Calculated properties

| Compound | Symmetry | System | Theory | Remark | Result | lab value |
|---|---|---|---|---|---|---|
| HfO₈Si₂Sn | #71 | - | PBE | - | calculated electronic band gap 2.30 eV | - |
| Co₁₁Ru | #25 | (001)-plane biaxial strain: -3% | PBE | - | length of lattice vector a 2.445 Å; b-axis length 11.80 Å; c-axis lattice parameter 4.475 Å; density 9.641 g/cm^3; average nearest-neighbor distance 2.419 Å; minimum first-shell coordination distance d_min of Co 2.400 Å | - |
| SbSe₅Ta | #107 | - | PET-OMat-S (machine-learned potential) | - | volume per atom 47.0 Å^3/atom | - |
| CdZn2S3 | I-4m2 | -1% biaxial strain in the (001) plane | Stillinger-Weber (force field) | - | volume per atom 21.1 Å^3/atom | - |
| AgSScTe | #25 | - | PBEsol | - | formation energy per atom -0.94 eV/atom | - |
| ordered ZnS₀.₇₅Se₀.₂₅ | #156 | - | PET-OMAD-S+D3(BJ) (machine-learned potential) | - | volume per atom 19.4 Å^3/atom | - |
| AlGa₂N₃ | #8 | (001)-plane biaxial strain: -1.5% | PBEsol | - | volume per atom 10.9 Å^3/atom | - |
| tetragonal S₂Si | - | (001)-plane biaxial strain: -0.8% | PBE | without LO-TO splitting | highest optical phonon frequency at Γ 527 cm-1 | unstrained S2Si (bulk chain structure of edge-sharing tetrahedra, Ibam): highest zone-centre phonon = 630 cm⁻¹ (Raman) |
| Fe₃Pt₂ | #123 | FM spin arrangement | PBEsol | - | length of lattice vector a 2.719 Å; c-axis lattice parameter 17.61 Å; density 14.23 g/cm^3; average nearest-neighbor distance 2.584 Å | - |
| ordered Si₀.₅Sn₀.₅ | #44 | - | HSE06 | - | calculated direct band gap 0.263 eV | - |
| Ge₅PbSi₄ | #8 | - | PBEsol | - | volume per atom 22.9 Å^3/atom | - |
| B2 NiTi | #221 | at 9 GPa | r2SCAN | - | volume per atom 12.7 Å^3/atom | NiTi (P21/m) at ambient pressure: volume = 13.68 Å³/atom (diffraction) |
| O₄SbY | #141 | - | SCAN | doubtful: it includes the strain energy of another functional's geometry | formation energy per atom -2.50 eV/atom | - |
| ordered Na₀.₅Li₀.₅S | #194 | +3% biaxial strain in (0001), no Poisson relaxation | HSE06@PBE | - | calculated electronic band gap 2.12 eV | - |
| PbS₂V | #194 | - | WC | - | calculated electronic band gap 0.00 eV | - |
| Cu₅IrMoTi₃ | #38 | at 8 GPa | r2SCAN | - | volume per atom 13.2 Å^3/atom | - |
| Ruddlesden-Popper Ba₂O₄Sn | - | - | PBEsol | - | density 6.602 g/cm^3; average nearest-neighbor distance 2.235 Å; length of lattice vector a 4.163 Å; c-axis lattice parameter 13.27 Å; mean bond length between the Sn site and its 6 nearest neighbours 2.079 Å | a = 4.141, c = 13.283 Å (powder); Ba2O4Sn (I4/mmm): density = 6.4 g/cm³ (nanostructure, experimental, nanocrystalline powder, hydrostatic in toluene) |
| As₃CuZn₄ | #187 | - | PBE | - | calculated electronic band gap 0.00 eV | - |
| HfMoSe₄ | #187 | at 6 GPa | LDA (VWN) | - | calculated electronic band gap 0.00 eV | - |
| Al₄C₅HfZr | #160 | (0001)-plane biaxial strain: +1.6% | PBE | - | average DOS within approximately ±0.4 eV of the Fermi level 0.155 states/eV per atom; E_strain 8.583 meV per atom; average in-plane stress (tensile positive) 6.932 GPa | - |
| N₇Sc₅Y₂ | #166 | (0001)-plane biaxial strain: -2.25% | r2SCAN | - | out-of-plane strain ε⊥ for the (0001) orientation 0.994 % | - |
| Mn₂NZn₂ | #65 | - | PBEsol | not the ground state | calculated electronic band gap 0.00 eV | - |
| F₂N₂ScTa | #115 | cell parameters taken from YTaN₂F₂ | PBE | without LO-TO splitting | highest optical phonon frequency at Γ 556 cm-1 | - |
| ordered In₀.₆Al₀.₄Sb | #5 | cell parameters taken from Ga₃Al₂Sb₅ | PBE | - | mh* (harmonic average over directions) 0.123 m0 | - |